Crystal  Symmetry  System  Theory  Remark  Result  experimental value
Li2O6SbTa  R3  -  GGA-PBE  -  formation energy -2.20 eV per atom  -
ordered GeS0.5Se0.5  -  atomically thin sheet  GGA-PBEsol  -  VBM depth below vacuum 4.72 eV  -
S5SeSn2V  P3m1  [1-100] axis strained uniaxially by -2.4%  DFT-LDA  -  near-Fermi-level density of states (DOS, window half-width ≈ 0.2 eV) 0.224 states/eV per atom; electron spin polarization in an energy window around EF 84.95 %; largest on-site spin moment 1.060 μ_B  -
AgO7P2Sc  I-4m2  pressure: 2.5 GPa  rVV10  -  cell volume per atom 10.7 Å3/atom  -
Co2PRh3Sn2  Pbam  -  GGA-PBE  -  cell volume per atom 14.8 Å3/atom  -
AlCoIrNi  F-43m  -  r²SCAN  -  magnetic moment 0.70 Bohr magnetons per atom  -
YZrNi4  F-43m  at 15 GPa  GGA-PBEsol  -  cell volume per atom 13.0 Å3/atom  -
FeMn3Ni12  P4/mmm  (001) biaxial strain, ε = +1.5%  MEAM (force field)  -  cell volume per atom 11.4 Å3/atom  -
t-selenium  -  [0001] axis strained uniaxially by -1%  PBE+D3(BJ)  -  directional harmonic mean hole mass ⟨1/mh*⟩⁻¹ 0.231 m_e; strain energy per atom 0.460 meV atom⁻¹; uniaxial tensile stress (negative in compression) -0.675 GPa  unstrained Se (trigonal, P3121): hole mass 1.4 m_e (density-of-states)
RbAgF3  Pm-3m  started as Cmmm  DFT-LDA  -  formation energy -2.03 eV per atom  -
GeSbScTe4  I-4m2  (001) biaxial strain, ε = +1.5%  PET-OMAD-S (machine-learned potential)  -  strain energy per atom 5.340 meV atom⁻¹; average in-plane normal stress (+ tensile, − compressive) 1.884 GPa  -
ordered Hf0.5Ti0.5O2  Pmn2_1  -  GGA-PBEsol  -  calculated energy gap 3.43 eV  Hf0.5Ti0.5O2 (orthorhombic, Pbcn): optical gap 3.42 eV (film, as deposited, indirect allowed transition, XPS Hf:Ti 0.48:0.52, optical absorption)
wurtzite indium antimonide  -  -  PET-OMat-S (machine-learned potential)  without LO-TO splitting  highest-frequency Γ mode without LO–TO splitting 163 1/cm  InSb (zinc blende, F-43m): highest zone-centre phonon 180 cm⁻¹ (Raman spectroscopy)
MoSi4Ti3  Pm  -  r²SCAN  doubtful: it includes the strain energy of another functional's geometry  formation energy -0.65 eV per atom  -
ordered Ge0.75Si0.25  P-6m2  -  MACE-MPA-0 (machine-learned potential)  -  formation energy 0.02 eV per atom  -
ordered Sn0.25Ge0.75  P-3m1  (0001) biaxial strain, ε = +0.8%  PET-OMat-S (machine-learned potential)  -  strain energy per atom 1.253 meV atom⁻¹; average in-plane normal stress (+ tensile, − compressive) 0.917 GPa  -
ZrMn4In8  I4/mmm  -  GGA-PBE  -  a-axis length 9.555 Å; c-axis lattice parameter 5.749 Å  -
HfVN2  P4/mmm  spins ferromagnetic  r2SCAN+rVV10  doubtful  largest on-site spin moment 1.785 μ_B  -
LaPrSi4Zn6  P6/mmm  -  PET-OMat-S (machine-learned potential)  -  cell volume per atom 18.4 Å3/atom  -
FeNi6Pt  P4/mmm  (110) biaxial strain, ε = +0.5%  GGA-PBEsol  -  cell volume per atom 11.2 Å3/atom  -
La3O8SnV  Cmcm  -  PBE+U  -  formation energy -3.24 eV per atom  -
ordered CsGeCl1.5Br1.5  Cm  (001) biaxial strain, ε = +1.2%  SevenNet-0 (machine-learned potential)  -  cell volume per atom 38.2 Å3/atom  -
HoMn2Fe4Cd6  Immm  -  GGA-PBE  -  a-axis length 5.148 Å; cell parameter along the b axis 9.349 Å; c-axis lattice parameter 9.557 Å  -
NbS8VW2  Pmm2  -  PBE+D3(BJ)  -  a-axis length 3.189 Å; cell parameter along the b axis 11.94 Å; c-axis lattice parameter 5.520 Å; theoretical density 6.066 g cm⁻³; average nearest-neighbor distance 2.393 Å; shortest center-to-vertex distance in the S coordination polyhedron 2.363 Å  -